- WReO₆ (tungsten rhenium oxide) in P4/mmm, tetragonal, +2% strain applied along the [001] axis: DFT (LDA) mean density of states in a window of roughly ±0.2 eV centred on EF 0.171 states/eV per atom
- TlAlPAs in Pmn2₁, orthorhombic: DFT-PBEsol bulk modulus 63 GPa
- YGaN₂ (yttrium gallium nitride) in R3̄m, rhombohedral: AM05 computed lowest direct band-gap energy E_dir 1.842 eV
- In₂GaPAs₂ in P3m1, trigonal, +3% strain applied along the [0001] axis: SevenNet-l3i5 (machine-learned potential) lowest q = 0 optical phonon frequency ν_opt (minus sign if imaginary) 53.11 cm^-1
- InGaN2 in P3m1, -1.2% uniaxial strain along [0001]: PET-OMAD-S+D3(BJ) (machine-learned potential) lowest q = 0 optical phonon frequency ν_opt (minus sign if imaginary) 100.8 cm^-1
- ordered Hf₀.₇₅Zr₀.₂₅O₂ in Pmm2, orthorhombic, biaxially strained by +0.8% in the (001) plane: PET-OMat-S (machine-learned potential) mean atomic volume 11.5 Å3/atom
- intermetallic RuNiCu₂ in Cm, monoclinic, biaxially strained by +1% in the (100) plane: DFT-PBE magnetic moment 0.16 μB/atom
- ordered V₃Ge₀.₅Si₀.₅ in Pm3̄, cubic, -0.5% strain applied along the [001] axis: DFT-PBE computed bandgap energy 0.00 eV
- orthorhombic TiNiSi in Pnma, +2% biaxial strain in the (001) plane: DFT-PBEsol maximum distance from Ni to its first-shell neighbors 2.942 angstrom, lattice strain Δd/d0 of the (001) planes -1.325 %
- TaAlAs (tantalum aluminum arsenide) in C2, monoclinic: DFT-PBEsol mean density of states in a window of roughly ±0.2 eV centred on EF 0.484 states/eV per atom
- ordered TiSn₀.₅Si₀.₅O₄ in Pmmm, orthorhombic: vdW-DF-C09 CBM effective mass 0.76 m_e
- NiAs-type SnCu in P6₃/mmc, hexagonal, +0.5% strain applied along the [0001] axis: DFT (LDA) mean density of states in a window of roughly ±0.2 eV centred on EF 0.322 states/eV per atom, average electron speed at the Fermi level 11.19 10⁵ m/s, energy relative to the unstrained structure 0.289 meV per atom, uniaxial tensile stress (negative in compression) 0.808 GPa
- ordered Sc₀.₈In₀.₂N in I4/m, tetragonal: DFT-PBEsol computed bandgap energy 0.93 eV
- InAg₃O₂ (indium silver oxide) in R3̄m, rhombohedral: r²SCAN+D3(BJ)-ATM density of states at the Fermi level 0.116 states/eV per atom
- L10 NiFe, biaxially strained by -4.5% in the (001) plane: PET-OMat-S (machine-learned potential) lowest q = 0 optical phonon frequency ν_opt (minus sign if imaginary) 233.2 cm^-1
- LiTaO₃ (lithium tantalate) in Pnma, orthorhombic: DFT-PBEsol density 7.760 g/cm³, average nearest-neighbor distance 1.923 angstrom, a-axis length 5.069 angstrom, unit-cell parameter b 8.493 angstrom, c-axis length 4.690 angstrom, shortest Ta nearest-neighbor distance 1.919 angstrom [observed: LiTaO3 (trigonal, R3c): density = 7.45 g/cm³ (single crystal, 298 K)]
- ZnNi₂O₄ (zinc nickel oxide) in I4₁/a, tetragonal: DFT-HSE06 magnetic moment 0.29 μB/atom
- Sr2Ga3Al5 in P2, -1.2% uniaxial strain along [001]: TPSS mean density of states in a window of roughly ±0.2 eV centred on EF 0.226 states/eV per atom
- In₃AsSb₂ in I4̄m2, tetragonal: DFT-PBE (remark: without LO-TO splitting) highest optical phonon frequency at Γ 186 cm^-1
- intermetallic Mn₂PtPdNi₄ in Pmmm, orthorhombic: DFT-PBEsol mean density of states in a window of roughly ±0.2 eV centred on EF 1.020 states/eV per atom, degree of spin polarisation around EF 10.09 %, largest local spin magnetic moment μ_spin 3.304 μ_B
- K₂Na₄MnO₅ (potassium sodium manganese oxide) in Cmcm, orthorhombic: PBE+U mean atomic volume 14.9 Å3/atom
- ordered Cd₀.₅Mg₀.₅S₀.₅Te₀.₅ in R3m, rhombohedral: TPSS formation energy per atom -0.83 eV/atom
- 2H-WSSe, under biaxial strain of +2% in the (0001) plane, other dimensions fixed: DFT (LDA) computed lowest direct band-gap energy E_dir 1.400 eV [observed: WSSe (alloy, P63/mmc): optical gap = 1.77 eV (1 layer, micro-photoluminescence peak)]
- CsHgBr₃ (cesium mercury bromide) in I4/mcm, tetragonal, P = 0.5 GPa: DFT (LDA) (remark: doubtful: it includes the strain energy of another functional's geometry) enthalpy with the Pm3̄m phase taken as zero -0.35 meV per atom